r²SCAN predicts that monoclinic MgB2O4 (P21) has a formation energy of -2.74 eV per atom. r²SCAN predicts that tetragonal Hg4Pt2K (P4/mmm) has a magnetic moment of 0.00 μB per atom. HSE gives 2H-MoTe2 (P63/mmc) a theoretical least direct gap of 1.38 eV and a theoretical band gap with spin-orbit coupling of 1.21 eV. In experiments on it, the smallest direct gap is 1.06 eV (spectroscopic ellipsometry) and the band gap is 0.96 eV (2H (alpha), 77 K, scanning tunneling spectroscopy). HSE gives monoclinic BeZnMgTe3 (Cc) a theoretical least direct gap of 3.14 eV and a theoretical band gap with spin-orbit coupling of 2.63 eV. r²SCAN predicts that monoclinic V6KSi8O24 (C2/m) (remark: the magnetic order is undecided) has a lead of parallel spins over the best other order of -75 meV per magnetic atom. r2SCAN+rVV10 predicts that triclinic SnK2CsBS5 (P-1) has a mean surface energy of the equilibrium shape of 0.24 J/m², a share of the equilibrium shape on its main form of face of 32 %, a flatness of the equilibrium shape of 1.27, an elongation of the equilibrium shape of 1.11, a sphericity of the equilibrium shape of 0.88 and a formation energy of a 5 nm particle of -1.012 eV per atom. r²SCAN predicts that the (10-1) facet of triclinic BiAg2Cl2F3 (P-1) (remark: perhaps lowered by a distortion) has a surface energy of 0.20 J/m². r2SCAN+U gives WO2 (Pna21) a density of 10.95 g/cm³. In the lab, WO2 (δ, P21/c) shows a density of 10.82 g/cm³ (theoretical (X-ray) density). r²SCAN gives rhombohedral Pt2Si3 (R3m) a density of 9.92 g/cm³, a cohesive energy of 5.42 eV/atom and a states at Fermi level of 0.358 per eV per atom. r2SCAN+rVV10 gives the (001) facet of tetragonal TaBaCsO4 (P4/nmm) a surface energy of 0.21 J/m². r2SCAN+rVV10 predicts that LiBeSb (F-43m) has a formation energy of -0.34 eV per atom. r²SCAN predicts that rhombohedral Hf4C2S3 (R3m) has a theoretical band gap of 0.00 eV. r²SCAN predicts that the (210) facet of orthorhombic Al2GeSe (Pna21) (remark: may be polar) has a surface energy of 0.70 J/m². r²SCAN predicts that Cu3FeS4 (I-42m) has a largest atomic moment of 3.27 μB, a magnetisation of 0.25 T, a size of the spin polarisation at Fermi level of 79 % and a lead of parallel spins over the best other order of 112 meV per magnetic atom. r²SCAN predicts that GeSi2N4 (Pm) has a formation energy of -0.87 eV per atom. r²SCAN predicts that tetragonal AgRb2SbO4 (P4/mmm) has a volume of 16.6 Å³ per atom.